Relaxed structures from a DFT study of interstitial Ni in Y2O3 (Ia-3)

They can include metastable forms and reference structures, such as a clean host or a free molecule. Learned potentials proposed many of the starting structures, and made any amorphous part.

A periodic cell (NiO48Y32, charge -4), relaxed in DD-RSH-CAM with forces of up to 0.11 eV/Å left:
81
Lattice="0 0 -10.6087 0 10.6087 0 10.6087 0 0" pbc="T T T"
Y 10.6 0.096 -10.569
Y 5.249 5.297 -10.607
Y 10.574 5.321 -10.592
Y 7.947 7.596 -10.594
Y 2.587 2.965 -10.545
O 3.907 1.391 -9.611
O 6.75 3.936 -9.566
O 1.48 6.673 -9.572
O 9.088 9.231 -9.612
O 9.347 1.679 -9.284
O 1.478 9.439 -9.325
O 1.002 3.877 -9.215
O 6.32 6.78 -9.223
O 4.307 9.118 -9.242
O 6.657 1.027 -9.148
O 3.894 4.235 -9.11
O 9.19 6.348 -9.127
Y 5.325 2.655 -8.31
Y 10.601 8.003 -8.226
Ni 0.786 0.019 -7.963
Y 3.185 0.02 -7.952
Y 2.287 5.317 -7.954
Y 7.611 5.298 -7.954
Y 8.338 10.585 -7.948
Y 0.003 2.622 -7.66
Y 5.321 7.96 -7.602
O 9.22 4.245 -6.78
O 3.922 6.384 -6.798
O 6.627 9.584 -6.77
O 4.319 1.499 -6.706
O 6.365 3.838 -6.687
O 1.038 6.731 -6.685
O 1.45 1.209 -6.578
O 9.298 8.873 -6.632
O 1.5 3.945 -6.423
O 6.779 6.676 -6.433
O 9.066 1.36 -6.306
O 3.885 9.228 -6.322
Y 2.597 7.657 -5.355
Y 10.577 10.51 -5.358
Y 5.299 0.036 -5.296
Y 7.95 2.994 -5.31
Y 2.535 2.403 -5.155
Y 0.066 5.223 -5.24
Y 5.366 5.391 -5.222
Y 7.845 8.2 -5.197
O 3.933 3.957 -4.274
O 9.215 6.651 -4.274
O 6.774 1.395 -4.249
O 1.459 9.207 -4.232
O 0.941 1.357 -3.879
O 9.47 3.817 -3.922
O 4.148 6.81 -3.942
O 6.261 9.242 -3.888
O 3.871 1.086 -3.805
O 6.682 4.187 -3.795
O 1.374 6.412 -3.806
O 9.17 9.506 -3.795
Y 5.285 2.654 -3.006
Y 10.589 7.957 -3.002
Y 7.606 0.006 -2.661
Y 2.918 5.228 -2.717
Y 8.229 5.378 -2.717
Y 2.255 10.597 -2.659
Y 0.041 2.73 -2.367
Y 5.352 7.863 -2.378
O 9.204 1.089 -1.512
O 3.918 9.539 -1.51
O 6.316 1.453 -1.413
O 4.224 3.782 -1.373
O 1.372 4.303 -1.366
O 6.668 6.288 -1.374
O 9.529 6.814 -1.385
O 1.026 9.142 -1.414
O 1.484 1.416 -1.091
O 9.098 3.972 -1.075
O 3.819 6.642 -1.081
O 6.794 9.193 -1.076
Y 7.914 2.357 -0.066
Y 2.65 8.28 -0.074
Y 5.321 10.585 -0.039

A periodic cell (NiO48Y32, charge +3, net moment 3 μB), relaxed in DD-RSH-CAM:
81
Lattice="0 0 -10.6087 0 10.6087 0 10.6087 0 0" pbc="T T T"
Y 2.619 2.989 -10.6
O 3.856 1.392 -9.564
O 6.755 3.929 -9.579
O 1.464 6.719 -9.557
O 9.105 9.21 -9.515
O 6.726 1.102 -9.164
O 0.992 3.858 -9.217
O 6.316 6.785 -9.214
O 4.258 9.134 -9.223
O 3.885 4.257 -9.124
O 9.18 6.295 -9.145
O 9.922 1.194 -9.016
O 1.332 9.647 -9.018
Y 5.285 2.709 -8.314
Y 10.563 7.757 -8.346
Y 8.113 0.007 -7.951
Y 2.309 5.312 -7.95
Y 7.547 5.312 -7.95
Ni 0.238 0.008 -7.948
Y 3.197 0.008 -7.95
Y 10.563 2.868 -7.555
Y 5.286 7.915 -7.586
O 1.334 0.979 -6.879
O 9.923 9.43 -6.883
O 9.18 4.329 -6.755
O 3.885 6.367 -6.776
O 4.259 1.489 -6.678
O 6.317 3.838 -6.687
O 0.993 6.767 -6.683
O 6.726 9.523 -6.737
O 9.107 1.414 -6.386
O 1.464 3.906 -6.343
O 6.755 6.696 -6.321
O 3.856 9.231 -6.336
Y 5.286 0.01 -5.255
Y 2.683 2.341 -5.275
Y 7.908 3.027 -5.289
Y 5.263 5.314 -5.288
Y 10.587 5.323 -5.251
Y 2.619 7.636 -5.299
Y 7.841 8.262 -5.198
Y 10.53 0.096 -5.071
O 3.785 3.922 -4.255
O 6.774 1.383 -4.248
O 9.098 6.704 -4.248
O 1.436 9.274 -4.23
O 1.068 1.544 -3.919
O 9.53 3.825 -3.91
O 4.217 6.8 -3.916
O 6.327 9.107 -3.901
O 3.918 1.062 -3.818
O 6.652 4.269 -3.816
O 1.361 6.372 -3.813
O 9.172 9.555 -3.82
Y 5.275 2.688 -2.997
Y 10.601 7.926 -2.993
Y 2.339 0.008 -2.646
Y 7.551 0.008 -2.645
Y 2.974 5.312 -2.646
Y 8.264 5.312 -2.646
Y 10.6 2.698 -2.298
Y 5.274 7.936 -2.296
O 9.172 1.068 -1.471
O 1.361 4.252 -1.479
O 6.652 6.355 -1.476
O 3.918 9.562 -1.474
O 6.326 1.517 -1.391
O 4.216 3.824 -1.376
O 9.53 6.8 -1.382
O 1.067 9.08 -1.371
O 1.436 1.35 -1.061
O 9.099 3.92 -1.043
O 3.785 6.702 -1.037
O 6.774 9.241 -1.044
Y 10.531 10.529 -0.217
Y 7.84 2.363 -0.095
Y 5.286 0.005 -0.036
Y 5.263 5.31 -0.004
Y 10.587 5.303 -0.041
Y 7.908 7.597 -0.002
Y 2.683 8.282 -0.018

A periodic cell (NiO48Y32, charge +4), relaxed in HSE06 with forces of up to 0.12 eV/Å left:
81
Lattice="0 0 -10.6087 0 10.6087 0 10.6087 0 0" pbc="T T T"
Y 2.666 2.982 -10.607
O 3.819 1.383 -9.57
O 6.772 3.968 -9.614
O 1.456 6.678 -9.544
O 4.186 9.102 -9.255
O 8.764 9.106 -9.251
O 9.547 1.464 -9.237
O 1.052 3.801 -9.233
O 6.657 1.118 -9.107
O 3.929 4.297 -9.15
O 6.653 7.148 -9.099
O 1.337 9.617 -9.144
O 9.09 6.674 -8.76
Y 5.258 2.673 -8.307
Y 0.209 7.975 -8.228
Y 2.988 0.034 -7.972
Y 7.662 5.104 -7.966
Ni 7.946 7.965 -7.951
Y 8.237 0.208 -7.934
Y 2.309 5.268 -7.944
Y 5.098 7.943 -7.664
Y 0.043 2.628 -7.607
O 6.789 9.282 -7.096
O 1.374 1.004 -6.766
O 9.254 4.195 -6.812
O 3.963 6.292 -6.771
O 9.254 8.79 -6.81
O 4.257 1.494 -6.693
O 6.365 3.836 -6.675
O 1.113 6.808 -6.649
O 7.123 6.816 -6.647
O 3.825 9.236 -6.367
O 9.149 1.345 -6.295
O 1.488 3.913 -6.348
Y 5.235 0.031 -5.272
Y 2.648 2.305 -5.311
Y 7.971 2.988 -5.268
Y 5.247 5.211 -5.257
Y 0.001 5.299 -5.301
Y 2.677 7.605 -5.258
Y 0.042 0.054 -5.213
Y 7.944 8.244 -5.099
O 6.771 1.371 -4.302
O 3.827 3.911 -4.268
O 1.497 9.222 -4.252
O 9.103 6.654 -4.186
O 6.299 9.139 -3.961
O 1.043 1.473 -3.919
O 9.566 3.813 -3.914
O 4.297 6.761 -3.927
O 3.925 1.027 -3.839
O 6.687 4.252 -3.803
O 1.389 6.343 -3.815
O 9.238 9.543 -3.831
Y 5.309 2.631 -2.998
Y 0.038 7.939 -2.987
Y 7.603 0.044 -2.678
Y 2.992 5.3 -2.666
Y 8.307 5.258 -2.625
Y 2.321 10.602 -2.648
Y 10.607 2.654 -2.318
Y 5.268 7.971 -2.316
O 9.227 1.048 -1.499
O 1.389 4.258 -1.481
O 6.675 6.367 -1.466
O 3.916 9.561 -1.485
O 6.349 1.489 -1.387
O 4.266 3.82 -1.39
O 1.008 9.146 -1.375
O 9.616 6.77 -1.333
O 3.802 6.68 -1.051
O 6.811 9.255 -1.118
O 1.483 1.384 -1.044
O 9.154 3.927 -1.009
Y 7.967 7.674 -0.202
Y 5.261 5.24 -0.096
Y 0.097 5.255 -0.065
Y 0.061 0.094 -0.048
Y 7.946 2.317 -0.033
Y 2.627 8.305 -0.043
Y 5.307 10.604 -0.001

A periodic cell (NiO48Y32, charge +3, net moment 3 μB), relaxed in HSE06:
81
Lattice="0 0 -10.6087 0 10.6087 0 10.6087 0 0" pbc="T T T"
Y 2.619 2.985 -10.604
O 3.841 1.388 -9.568
O 6.765 3.927 -9.575
O 1.472 6.719 -9.559
O 9.093 9.213 -9.518
O 6.721 1.103 -9.158
O 0.988 3.846 -9.226
O 6.308 6.791 -9.215
O 4.254 9.13 -9.223
O 3.883 4.26 -9.116
O 9.181 6.293 -9.138
O 9.907 1.218 -9.041
O 1.336 9.635 -9.028
Y 5.281 2.704 -8.312
Y 10.563 7.765 -8.342
Y 3.179 0.008 -7.95
Y 8.116 0.007 -7.95
Y 7.547 5.313 -7.95
Ni 0.22 0.008 -7.949
Y 2.303 5.312 -7.95
Y 10.563 2.859 -7.558
Y 5.282 7.92 -7.588
O 1.337 0.99 -6.871
O 9.907 9.406 -6.858
O 9.181 4.331 -6.762
O 3.883 6.365 -6.784
O 4.254 1.493 -6.677
O 6.309 3.832 -6.685
O 0.989 6.779 -6.674
O 6.72 9.522 -6.742
O 9.094 1.411 -6.383
O 1.472 3.906 -6.341
O 6.764 6.697 -6.325
O 3.841 9.236 -6.332
Y 5.287 0.01 -5.259
Y 2.691 2.35 -5.271
Y 7.905 3.026 -5.291
Y 5.266 5.321 -5.288
Y 10.588 5.317 -5.251
Y 2.619 7.639 -5.295
Y 7.855 8.263 -5.21
Y 10.53 0.108 -5.075
O 6.781 1.38 -4.252
O 3.787 3.931 -4.255
O 9.097 6.7 -4.253
O 1.443 9.28 -4.238
O 1.074 1.559 -3.919
O 9.533 3.813 -3.914
O 4.22 6.81 -3.918
O 6.329 9.102 -3.91
O 3.924 1.06 -3.809
O 6.652 4.276 -3.811
O 1.359 6.367 -3.805
O 9.176 9.559 -3.814
Y 5.282 2.689 -2.992
Y 10.6 7.929 -2.995
Y 2.34 0.008 -2.646
Y 7.553 0.008 -2.646
Y 2.975 5.312 -2.645
Y 8.264 5.311 -2.645
Y 10.598 2.695 -2.296
Y 5.281 7.936 -2.3
O 9.176 1.064 -1.476
O 1.359 4.256 -1.486
O 6.652 6.349 -1.481
O 3.924 9.565 -1.482
O 6.328 1.522 -1.382
O 4.219 3.814 -1.374
O 9.532 6.811 -1.378
O 1.073 9.066 -1.372
O 1.443 1.345 -1.053
O 9.097 3.925 -1.038
O 3.787 6.693 -1.036
O 6.781 9.244 -1.04
Y 10.531 10.517 -0.216
Y 7.854 2.361 -0.083
Y 5.288 0.004 -0.032
Y 5.267 5.302 -0.004
Y 10.589 5.308 -0.041
Y 7.905 7.598 0
Y 2.691 8.274 -0.021

A periodic cell (NiO48Y32, charge -4), relaxed in HSE06 with forces of up to 0.10 eV/Å left:
81
Lattice="0 0 -10.6087 0 10.6087 0 10.6087 0 0" pbc="T T T"
Y 10.597 0.1 -10.555
Y 5.245 5.301 -10.602
Y 10.572 5.325 -10.592
Y 7.945 7.6 -10.597
Y 2.59 2.964 -10.548
O 3.903 1.394 -9.616
O 6.758 3.942 -9.57
O 1.486 6.677 -9.577
O 9.073 9.236 -9.623
O 9.359 1.684 -9.287
O 4.307 9.106 -9.253
O 1.467 9.457 -9.289
O 1.001 3.871 -9.22
O 6.318 6.787 -9.227
O 6.654 1.025 -9.139
O 3.899 4.241 -9.101
O 9.196 6.357 -9.118
Y 5.327 2.657 -8.303
Y 10.601 8.011 -8.225
Ni 0.789 0.008 -7.957
Y 3.177 0.027 -7.957
Y 2.289 5.319 -7.956
Y 7.62 5.297 -7.954
Y 8.341 10.59 -7.947
Y 0.002 2.604 -7.665
Y 5.318 7.961 -7.605
O 9.226 4.249 -6.784
O 3.927 6.375 -6.8
O 6.63 9.585 -6.776
O 4.308 1.524 -6.688
O 6.363 3.839 -6.683
O 1.038 6.741 -6.679
O 1.447 1.166 -6.603
O 9.315 8.882 -6.621
O 1.511 3.934 -6.426
O 6.788 6.677 -6.435
O 9.056 1.36 -6.298
O 3.872 9.23 -6.318
Y 2.605 7.651 -5.35
Y 10.573 10.497 -5.375
Y 5.298 0.04 -5.3
Y 7.951 2.993 -5.312
Y 2.533 2.398 -5.158
Y 0.073 5.213 -5.238
Y 5.372 5.392 -5.222
Y 7.838 8.199 -5.187
O 3.928 3.952 -4.287
O 9.215 6.649 -4.285
O 6.777 1.394 -4.249
O 1.47 9.205 -4.24
O 0.932 1.357 -3.891
O 9.47 3.813 -3.922
O 4.15 6.809 -3.941
O 6.253 9.239 -3.892
O 3.872 1.077 -3.802
O 6.678 4.19 -3.787
O 1.376 6.408 -3.799
O 9.171 9.508 -3.789
Y 5.279 2.651 -3.004
Y 10.59 7.958 -3
Y 7.611 0.007 -2.659
Y 2.913 5.216 -2.72
Y 8.226 5.385 -2.721
Y 2.256 10.597 -2.658
Y 0.047 2.732 -2.372
Y 5.354 7.862 -2.38
O 9.207 1.099 -1.521
O 3.921 9.539 -1.52
O 6.314 1.46 -1.411
O 4.224 3.776 -1.367
O 1.367 4.311 -1.37
O 6.662 6.284 -1.379
O 9.532 6.819 -1.384
O 1.028 9.133 -1.403
O 1.487 1.412 -1.086
O 9.091 3.979 -1.075
O 3.804 6.641 -1.08
O 6.797 9.197 -1.076
Y 7.913 2.365 -0.069
Y 2.65 8.279 -0.067
Y 5.321 10.586 -0.041

A periodic cell (NiO48Y32), relaxed in HSE06 with forces of up to 0.13 eV/Å left:
81
Lattice="0 0 -10.6087 0 10.6087 0 10.6087 0 0" pbc="T T T"
Y 2.629 2.984 -10.596
O 3.866 1.396 -9.599
O 6.776 3.928 -9.567
O 1.475 6.661 -9.573
O 9.066 9.217 -9.578
O 9.506 1.528 -9.252
O 1.027 3.823 -9.23
O 6.329 6.783 -9.23
O 4.27 9.104 -9.24
O 1.309 9.438 -9.243
O 6.668 1.04 -9.123
O 3.909 4.258 -9.119
O 9.196 6.32 -9.134
Y 5.315 2.675 -8.318
Y 10.552 7.902 -8.293
Ni 0.858 0.001 -7.958
Y 3.252 0.001 -7.957
Y 2.29 5.304 -7.957
Y 7.582 5.306 -7.957
Y 8.293 10.607 -7.958
Y 10.552 2.707 -7.622
Y 5.317 7.935 -7.597
O 9.195 4.288 -6.781
O 3.908 6.352 -6.797
O 6.667 9.571 -6.79
O 1.308 1.171 -6.672
O 4.271 1.504 -6.675
O 6.33 3.825 -6.685
O 1.028 6.788 -6.685
O 9.507 9.082 -6.663
O 9.064 1.393 -6.338
O 1.473 3.949 -6.34
O 6.774 6.681 -6.346
O 3.865 9.212 -6.317
Y 5.317 0.003 -5.271
Y 10.55 0.005 -5.255
Y 2.628 2.326 -5.279
Y 7.933 3.012 -5.297
Y 5.276 5.306 -5.302
Y 10.596 5.31 -5.298
Y 2.629 7.625 -5.315
Y 7.933 8.294 -5.296
O 3.797 3.932 -4.251
O 9.098 6.681 -4.255
O 1.466 9.236 -4.268
O 6.783 1.391 -4.245
O 1.032 1.494 -3.892
O 9.548 3.815 -3.923
O 4.237 6.797 -3.93
O 6.33 9.122 -3.916
O 3.91 1.057 -3.808
O 6.66 4.269 -3.813
O 1.368 6.354 -3.817
O 9.198 9.552 -3.792
Y 5.287 2.661 -2.993
Y 10.594 7.95 -3.005
Y 2.286 -0.001 -2.654
Y 7.59 0.001 -2.653
Y 2.979 5.306 -2.652
Y 8.287 5.303 -2.652
Y 10.591 2.658 -2.301
Y 5.284 7.949 -2.313
O 9.198 1.056 -1.513
O 1.368 4.254 -1.491
O 6.66 6.343 -1.495
O 3.91 9.555 -1.495
O 6.328 1.486 -1.389
O 4.236 3.811 -1.377
O 9.546 6.795 -1.384
O 1.03 9.117 -1.413
O 3.798 6.677 -1.053
O 6.784 9.218 -1.063
O 1.468 1.375 -1.04
O 9.099 3.929 -1.049
Y 7.932 2.315 -0.012
Y 5.278 5.301 -0.006
Y 10.598 5.302 -0.01
Y 7.932 7.597 -0.007
Y 2.627 8.283 -0.03
Y 5.319 10.605 -0.033
Y 10.551 10.606 -0.05

A periodic cell (NiO48Y32, charge +1, net moment 1 μB), relaxed in HSE06 with forces of up to 0.15 eV/Å left:
81
Lattice="0 0 -10.6087 0 10.6087 0 10.6087 0 0" pbc="T T T"
Ni 5.082 7.603 -10.272
O 3.818 1.34 -9.573
O 1.475 6.692 -9.602
O 9.139 9.236 -9.581
O 6.843 3.896 -9.549
O 4.267 9.049 -9.267
O 6.686 1.023 -9.15
O 9.572 1.495 -9.244
O 1.065 3.814 -9.246
O 6.442 6.848 -9.194
O 3.959 4.21 -9.146
O 9.243 6.348 -9.138
O 1.377 9.575 -9.146
Y 5.325 2.614 -8.291
Y 0.005 7.952 -8.309
Y 2.338 5.319 -7.996
Y 2.99 10.597 -7.961
Y 8.311 10.608 -7.973
Y 7.639 5.304 -7.944
Y 0.011 2.659 -7.629
Y 5.322 7.947 -7.503
O 1.396 1.044 -6.825
O 9.242 4.266 -6.806
O 3.937 6.332 -6.782
O 6.699 9.57 -6.795
O 4.259 1.48 -6.703
O 6.362 3.806 -6.689
O 1.063 6.79 -6.709
O 9.575 9.122 -6.705
O 9.131 1.386 -6.37
O 1.509 3.932 -6.387
O 3.829 9.224 -6.359
O 6.805 6.678 -6.331
Y 0.009 0.004 -5.33
Y 5.317 0.016 -5.321
Y 2.651 2.315 -5.328
Y 7.976 2.999 -5.316
Y 0.022 5.302 -5.325
Y 5.31 5.285 -5.306
Y 2.649 7.599 -5.316
Y 7.987 8.311 -5.317
O 6.801 1.386 -4.28
O 3.805 3.93 -4.258
O 9.136 6.686 -4.281
O 1.495 9.226 -4.29
O 1.046 1.504 -3.957
O 6.37 9.135 -3.961
O 9.574 3.827 -3.94
O 4.264 6.788 -3.928
O 3.926 1.047 -3.849
O 6.686 4.256 -3.813
O 1.4 6.344 -3.824
O 9.238 9.573 -3.84
Y 5.307 2.631 -3.041
Y 0.001 7.958 -3.039
Y 2.298 0.014 -2.695
Y 7.632 0.012 -2.683
Y 3.012 5.31 -2.661
Y 8.313 5.307 -2.677
Y 5.328 7.991 -2.388
Y 0.009 2.663 -2.331
O 9.234 1.057 -1.514
O 1.398 4.261 -1.503
O 6.675 6.349 -1.462
O 3.908 9.576 -1.538
O 6.353 1.511 -1.401
O 4.247 3.773 -1.412
O 9.589 6.787 -1.409
O 0.999 9.148 -1.423
O 1.49 1.38 -1.069
O 9.116 3.926 -1.067
O 6.818 9.241 -1.083
O 3.883 6.738 -0.997
Y 5.311 0.032 -0.067
Y 5.37 5.058 -0.067
Y 10.596 0.026 -0.022
Y 7.987 2.288 -0.017
Y 2.636 2.968 -0.008
Y 0.006 5.288 -0.016
Y 8.037 7.631 -0.043
Y 2.525 8.341 -0.049

A periodic cell (NiO48Y32, charge +4), relaxed in DD-RSH-CAM:
81
Lattice="0 0 -10.6087 0 10.6087 0 10.6087 0 0" pbc="T T T"
Y 2.662 2.989 -10.6
Y 5.306 10.605 -10.605
O 3.824 1.389 -9.562
O 6.769 3.97 -9.611
O 1.46 6.671 -9.543
O 4.174 9.11 -9.252
O 9.544 1.46 -9.24
O 1.052 3.807 -9.225
O 3.926 4.289 -9.156
O 8.738 9.082 -9.241
O 6.661 1.128 -9.111
O 6.671 7.173 -9.083
O 1.333 9.61 -9.142
O 9.083 6.67 -8.737
Y 5.262 2.679 -8.307
Y 0.2 7.957 -8.237
Y 2.986 0.039 -7.969
Y 8.238 0.2 -7.953
Y 7.674 5.102 -7.958
Ni 7.956 7.955 -7.956
Y 2.317 5.263 -7.943
Y 5.103 7.954 -7.675
Y 0.042 2.623 -7.605
O 6.829 9.241 -7.173
O 1.377 1.013 -6.756
O 9.251 4.174 -6.801
O 3.971 6.301 -6.77
O 9.242 8.739 -6.829
O 4.252 1.495 -6.687
O 6.369 3.842 -6.671
O 1.129 6.801 -6.66
O 7.173 6.828 -6.67
O 1.48 3.912 -6.35
O 3.843 9.24 -6.369
O 9.143 1.332 -6.301
Y 2.642 2.313 -5.312
Y 7.969 2.986 -5.264
Y 5.237 5.205 -5.256
Y 10.606 5.306 -5.306
Y 2.68 7.604 -5.261
Y 5.206 0.047 -5.238
Y 0.048 0.065 -5.205
Y 7.954 8.237 -5.103
O 6.757 1.377 -4.289
O 3.827 3.911 -4.258
O 1.496 9.225 -4.251
O 9.111 6.66 -4.175
O 6.302 9.142 -3.97
O 1.045 1.476 -3.912
O 9.562 3.823 -3.913
O 4.29 6.756 -3.926
O 3.912 1.044 -3.827
O 6.686 4.251 -3.808
O 1.39 6.35 -3.824
O 9.24 9.542 -3.843
Y 5.312 2.641 -2.99
Y 0.039 7.943 -2.987
Y 7.605 0.041 -2.679
Y 2.99 5.311 -2.662
Y 8.307 5.261 -2.624
Y 2.314 10.6 -2.642
Y 10.601 2.661 -2.314
Y 5.264 7.968 -2.317
O 9.226 1.051 -1.495
O 1.391 4.258 -1.476
O 6.672 6.369 -1.46
O 3.913 9.561 -1.48
O 6.35 1.479 -1.39
O 4.258 3.826 -1.391
O 1.014 9.155 -1.377
O 9.61 6.769 -1.333
O 3.807 6.686 -1.052
O 6.802 9.251 -1.128
O 1.477 1.391 -1.045
O 9.156 3.925 -1.014
Y 7.958 7.674 -0.2
Y 5.255 5.237 -0.098
Y 0.098 5.255 -0.066
Y 0.067 0.097 -0.047
Y 7.944 2.316 -0.039
Y 2.624 8.306 -0.042

A periodic cell (NiO48Y32, charge +4), relaxed in DD-RSH-CAM with forces of up to 0.19 eV/Å left:
81
Lattice="0 0 -10.6087 0 10.6087 0 10.6087 0 0" pbc="T T T"
Y 5.311 10.599 -10.596
O 3.825 1.368 -9.559
O 6.808 4.008 -9.574
O 1.459 6.649 -9.534
O 8.727 9.294 -9.494
O 6.376 7.188 -9.266
O 9.545 1.47 -9.2
O 1.066 3.798 -9.233
O 3.939 4.267 -9.151
O 4.215 9.078 -9.216
O 6.675 1.125 -9.111
O 1.324 9.555 -9.115
O 8.987 6.737 -8.963
Y 5.272 2.663 -8.301
Y 0.2 7.901 -8.205
Y 2.979 0.033 -7.957
Ni 7.855 8.064 -7.974
Y 7.71 5.096 -7.892
Y 2.333 5.247 -7.941
Y 8.226 0.27 -7.836
Y 0.07 2.636 -7.593
Y 5.067 8.001 -7.514
O 9.344 9.004 -6.879
O 6.686 9.465 -6.914
O 1.388 1.018 -6.771
O 9.285 4.218 -6.788
O 4.262 1.482 -6.693
O 6.398 3.804 -6.67
O 3.92 6.313 -6.739
O 6.926 6.774 -6.661
O 1.091 6.772 -6.647
O 9.173 1.402 -6.274
O 1.511 3.901 -6.349
O 3.758 9.248 -6.316
Y 0.045 0.022 -5.255
Y 5.276 0.015 -5.282
Y 2.668 2.288 -5.296
Y 5.282 5.238 -5.277
Y 0.04 5.268 -5.271
Y 7.978 2.983 -5.239
Y 2.65 7.582 -5.228
Y 7.955 8.281 -5.174
O 6.788 1.366 -4.279
O 3.853 3.91 -4.27
O 9.112 6.657 -4.251
O 1.481 9.208 -4.241
O 1.05 1.448 -3.919
O 9.58 3.806 -3.909
O 4.292 6.76 -3.921
O 6.338 9.119 -3.935
O 9.232 9.538 -3.854
O 3.931 1.03 -3.825
O 6.699 4.242 -3.817
O 1.394 6.336 -3.8
Y 5.314 2.618 -3.001
Y 0.033 7.95 -3.007
Y 7.617 0.025 -2.663
Y 8.328 5.24 -2.673
Y 3.013 5.286 -2.668
Y 2.326 10.591 -2.648
Y 0.011 2.631 -2.318
Y 5.274 7.96 -2.317
O 9.24 1.035 -1.465
O 1.403 4.236 -1.483
O 6.69 6.335 -1.488
O 3.927 9.543 -1.463
O 6.363 1.466 -1.379
O 4.268 3.803 -1.391
O 9.629 6.731 -1.401
O 1.014 9.135 -1.363
O 6.836 9.223 -1.076
O 1.491 1.376 -1.041
O 9.16 3.914 -1.029
O 3.824 6.665 -1.045
Y 8.003 7.576 -0.292
Y 0.103 5.232 -0.078
Y 5.258 5.215 -0.095
Y 0.083 0.091 -0.025
Y 7.957 2.313 -0.022
Y 2.675 2.97 0.001
Y 2.64 8.288 -0.028

A periodic cell (NiO48Y32), relaxed in DD-RSH-CAM:
81
Lattice="0 0 -10.6087 0 10.6087 0 10.6087 0 0" pbc="T T T"
Y 2.625 2.982 -10.593
O 3.89 1.4 -9.595
O 6.769 3.932 -9.567
O 1.462 6.665 -9.569
O 9.07 9.221 -9.569
O 9.473 1.538 -9.254
O 1.288 9.433 -9.25
O 1.023 3.833 -9.228
O 6.336 6.774 -9.225
O 4.29 9.103 -9.244
O 6.661 1.043 -9.132
O 3.903 4.259 -9.126
O 9.194 6.328 -9.139
Y 5.323 2.69 -8.325
Y 10.546 7.904 -8.286
Ni 0.968 0.001 -7.957
Y 3.349 0 -7.958
Y 8.283 0 -7.958
Y 2.282 5.304 -7.957
Y 7.586 5.306 -7.957
Y 10.546 2.705 -7.628
Y 5.324 7.92 -7.589
O 9.194 4.281 -6.776
O 3.903 6.351 -6.79
O 6.66 9.567 -6.783
O 1.287 1.177 -6.665
O 4.29 1.505 -6.67
O 6.337 3.835 -6.69
O 1.024 6.777 -6.687
O 9.474 9.073 -6.661
O 9.07 1.388 -6.347
O 1.461 3.945 -6.346
O 6.768 6.678 -6.346
O 3.89 9.209 -6.319
Y 5.324 -0.001 -5.256
Y 2.618 2.32 -5.281
Y 7.933 3.01 -5.3
Y 5.272 5.303 -5.3
Y 10.594 5.308 -5.296
Y 2.625 7.626 -5.321
Y 7.928 8.289 -5.292
Y 10.546 10.6 -5.26
O 3.796 3.926 -4.25
O 1.457 9.229 -4.258
O 6.779 1.391 -4.24
O 9.102 6.68 -4.249
O 1.024 1.483 -3.894
O 9.54 3.821 -3.921
O 4.233 6.792 -3.927
O 6.333 9.129 -3.907
O 3.903 1.058 -3.814
O 6.66 4.263 -3.82
O 1.369 6.357 -3.824
O 9.196 9.546 -3.798
Y 5.283 2.662 -2.997
Y 10.591 7.947 -3.004
Y 2.278 0 -2.654
Y 7.596 0.001 -2.653
Y 2.978 5.305 -2.653
Y 8.285 5.304 -2.652
Y 10.59 2.662 -2.302
Y 5.281 7.948 -2.309
O 9.196 1.063 -1.509
O 1.37 4.252 -1.483
O 6.66 6.348 -1.487
O 3.903 9.552 -1.491
O 6.332 1.479 -1.4
O 4.232 3.817 -1.38
O 9.539 6.789 -1.385
O 1.023 9.127 -1.412
O 9.103 3.929 -1.055
O 3.797 6.683 -1.055
O 6.779 9.218 -1.067
O 1.457 1.381 -1.049
Y 5.325 0.001 -0.049
Y 10.546 0.01 -0.046
Y 7.927 2.32 -0.015
Y 5.274 5.305 -0.007
Y 10.595 5.303 -0.01
Y 7.932 7.6 -0.006
Y 2.618 8.29 -0.026

A periodic cell (NiO48Y32), relaxed in DD-RSH-CAM with forces of up to 0.14 eV/Å left:
81
Lattice="0 0 -10.6087 0 10.6087 0 10.6087 0 0" pbc="T T T"
Y 2.622 2.98 -10.59
O 3.886 1.395 -9.593
O 6.771 3.927 -9.566
O 1.466 6.656 -9.574
O 9.069 9.217 -9.57
O 9.486 1.532 -9.252
O 1.298 9.415 -9.269
O 1.022 3.835 -9.224
O 6.332 6.774 -9.227
O 4.283 9.107 -9.239
O 6.667 1.042 -9.131
O 3.905 4.257 -9.125
O 9.194 6.322 -9.141
Y 5.321 2.684 -8.325
Y 10.548 7.897 -8.296
Ni 0.902 0.001 -7.957
Y 3.317 0.001 -7.957
Y 2.285 5.303 -7.956
Y 7.582 5.307 -7.957
Y 8.283 10.607 -7.958
Y 10.549 2.713 -7.619
Y 5.324 7.926 -7.59
O 9.193 4.286 -6.775
O 3.904 6.355 -6.791
O 6.666 9.569 -6.782
O 4.285 1.5 -6.676
O 6.334 3.834 -6.689
O 1.023 6.776 -6.692
O 9.488 9.079 -6.663
O 1.297 1.194 -6.645
O 9.067 1.392 -6.348
O 1.464 3.954 -6.339
O 6.768 6.681 -6.347
O 3.885 9.213 -6.322
Y 5.322 0.001 -5.26
Y 2.625 2.326 -5.277
Y 7.933 3.015 -5.297
Y 5.273 5.306 -5.3
Y 10.594 5.314 -5.297
Y 2.622 7.63 -5.322
Y 7.932 8.292 -5.295
Y 10.544 0.007 -5.247
O 1.454 9.234 -4.258
O 6.779 1.393 -4.241
O 3.802 3.93 -4.247
O 9.1 6.683 -4.249
O 1.032 1.489 -3.885
O 9.544 3.823 -3.921
O 4.234 6.794 -3.928
O 6.333 9.128 -3.911
O 3.908 1.061 -3.812
O 6.661 4.266 -3.819
O 1.37 6.356 -3.823
O 9.194 9.547 -3.796
Y 5.287 2.664 -2.995
Y 10.593 7.948 -3.007
Y 2.284 -0.001 -2.654
Y 7.589 0.001 -2.653
Y 2.982 5.306 -2.652
Y 8.287 5.303 -2.652
Y 10.59 2.661 -2.299
Y 5.282 7.947 -2.311
O 9.194 1.06 -1.509
O 1.37 4.251 -1.485
O 6.662 6.346 -1.489
O 3.909 9.551 -1.492
O 6.331 1.479 -1.394
O 4.232 3.814 -1.379
O 9.542 6.788 -1.386
O 1.03 9.122 -1.421
O 9.103 3.926 -1.054
O 3.803 6.679 -1.057
O 6.78 9.216 -1.067
O 1.456 1.376 -1.05
Y 10.546 10.604 -0.058
Y 7.931 2.317 -0.014
Y 5.276 5.3 -0.009
Y 10.597 5.299 -0.012
Y 7.932 7.595 -0.006
Y 2.623 8.283 -0.033
Y 5.325 10.606 -0.043
